crystal, symmetry, lab value, functional, result
nickel molybdenum oxide Ni3Mo4O15, Cc, -, r²SCAN+U+rVV10, largest atomic moment 1.68 μB; magnetisation 0.00 T; lead of parallel spins over the best other order -8.6 meV per magnetic atom
ordered Ga0.5Al1.5O3, Pna21, "Ga0.5Al1.5O3 (alloy, R-3c): band gap 7.88 eV (film, XPS energy-loss onset)", DFT-HSE06, calculated band gap 5.90 eV